Pb₂Cd₂SnS₅ in R3m, rhombohedral by DFT (r2SCAN) -> density 6.469 g/cm³, mean distance to the nearest neighbour 2.848 Å, lattice constant a 4.051 Å, lattice constant c 49.74 Å, mean distance from the S site to its 6 nearest neighbours 2.869 Å
ScLaLuAlO₆ in R3, rhombohedral by SevenNet-l3i5 (machine-learned potential) -> bulk modulus 149 GPa
NdCo₃NiC in P6/mmm, hexagonal by DFT (PBE) (remark: 4f levels left out) -> computed gap between filled and empty bands at the mesh's k-points, which can be wider than the band gap (0 if under 0.1 eV) 0.00 eV
TaC in P63/mmc by MACE-MPA-0 (machine-learned potential) -> volume 13.1 Å³/atom; vs observed: TaC (Fm-3m): volume 11.04 Å³/atom (diffraction)
CaMnNiP₂ in I-4m2, tetragonal by SevenNet-0 (machine-learned potential) (remark: doubtful: it relaxed to a cell whose proportions differ from the given one's by over 8%) -> bulk modulus 126 GPa
wurtzite CdO in P63mc, +2% biaxial strain in the (11-20) plane by DFT (PBEsol) -> energy relative to the unstrained cell 3.068 meV/atom, mean in-plane stress, positive in tension 1.700 GPa
HfSiTe in P4/nmm, tetragonal by PBE+D3(BJ) (remark: without LO-TO splitting) -> top optical phonon 327 cm-1
ScYN2 in P4/mmm by PET-OMat-S (machine-learned potential) -> lowest optical phonon at the zone centre (negative if imaginary) -116.4 cm⁻¹
Cd3S2Se in I-4m2 by PBE+D4+U -> volume 26.3 Å³/atom
YGaS2H2 in Pmm2, on the lattice of YGaSe2H2 by DFT (PBEsol) -> mean distance to the nearest neighbour 2.173 Å, mean distance from the S site to its 12 nearest neighbours 2.903 Å
Cd₃In₂GeO₈ in Cm, monoclinic by DFT (LDA) (remark: doubtful: the gap is so narrow that the bands may be crossed or inverted) -> computed smallest direct gap 0.044 eV
TaSe₂ in P6₃/mmc, hexagonal, pressure: 4 GPa by PBE+D3(BJ) -> volume 20.1 Å³/atom; vs observed: TaSe2 (P63/mmc) at ambient pressure: volume 21.58 Å³/atom (diffraction)